DFT results

WPtAu in P4/nmm, no. 129 was studied in EAM (force field) (remark: doubtful: it relaxed to a cell whose proportions differ from the given one's by over 8%), where its cell volume per atom equals 16.5 Å³ per atom.

Sc3VIr12 in Im-3m, no. 229 was studied in r2SCAN, where its cell volume per atom equals 14.8 Å³ per atom.

Within r2SCAN, Ni2Cu4Al in R3m, no. 160 is found to have a cell volume per atom of 11.6 Å³ per atom.

Y2Au3Ge in Pmm2, no. 25 was studied in PBEsol, where its cell volume per atom equals 20.5 Å³ per atom.

Within MACE-MPA-0 (machine-learned potential), Fe2AlSi in P4/mmm is found to have a cell volume per atom of 10.9 Å³ per atom.

Ti2Ni3Cu in P-3m1, no. 164 was studied in PET-OMat-S (machine-learned potential), where its cell volume per atom equals 12.7 Å³ per atom.

Within PBEsol, SrGa5 in P6/mmm, no. 191 is found to have a cell volume per atom of 20.3 Å³ per atom.

Within LDA, CsLi5Bi2 in P3m1, no. 156 is found to have a cell volume per atom of 26.6 Å³ per atom.

SrZrAs2O8 in C2/m was studied in MACE-MPA-0 (machine-learned potential), where its cell volume per atom equals 15.9 Å³ per atom.

orthorhombic Cu2GeSe3 in Imm2, no. 44 was studied in PET-MAD-S 1.6 (machine-learned potential), where its cell volume per atom equals 21.6 Å³ per atom. When Cu2GeSe3 (Cc) is measured, the volume is 21.48 Å³/atom (293 K, diffraction).

Zn5S3Se2 in Imm2, no. 44 was studied in Stillinger-Weber (force field), where its cell volume per atom equals 21.2 Å³ per atom.

Within HSE06, AlIn2Ga3PAs5 in R3, no. 146 is found to have a cell volume per atom of 24.1 Å³ per atom.

Al4SeS5 in Cm, no. 8 was studied in HSE06+D3(BJ), where its cell volume per atom equals 19.2 Å³ per atom.

CaAlAsO in P63mc, no. 186 was studied in PBEsol, where its cell volume per atom equals 18.3 Å³ per atom.

Within SOGGA, Pt4Cu3AgBi8 in P-3m1, no. 164 is found to have a cell volume per atom of 22.0 Å³ per atom.

CaBiO2I in Cmcm, no. 63 was studied in r2SCAN, where its cell volume per atom equals 21.7 Å³ per atom.

Within GAM, ZrRhAs in F-43m, no. 216 is found to have a cell volume per atom of 19.0 Å³ per atom.

Na2ThP2 in P-3m1 was studied in PBEsol, where its cell volume per atom equals 24.0 Å³ per atom.

Y6SbTe3S2 in C2/m, no. 12 was studied in r²SCAN+rVV10, where its cell volume per atom equals 26.3 Å³ per atom.

Within PBEsol, PdCuSn in I4/mmm, no. 139 is found to have a cell volume per atom of 16.3 Å³ per atom.

Within MACE-MPA-0 (machine-learned potential), Rh2Sn in Pnma, no. 62 is found to have a cell volume per atom of 16.0 Å³ per atom. Experimentally, it has a volume of 15.94 Å³/atom (diffraction).

Within PBEsol, Pd8As2P in C2/m, no. 12 is found to have a cell volume per atom of 14.7 Å³ per atom.

Within PET-OMAD-S (machine-learned potential), TiCuSb in I4/mmm, no. 139 is found to have a cell volume per atom of 16.7 Å³ per atom.

Within SevenNet-0 (machine-learned potential), CaLa2RhS2O4 in P-1, no. 2 is found to have a cell volume per atom of 17.2 Å³ per atom.